| compound | space group | measured | theory | volume [Å³/atom] |
|---|---|---|---|---|
| RbLiF2 | C2/c | volume 15.92 Å³/atom (diffraction) | DFT (r2SCAN) | 15.6 |
| LiInW2O8 | C2/c | volume 11.47 Å³/atom (293 K, diffraction) | DFT (r2SCAN) | 11.5 |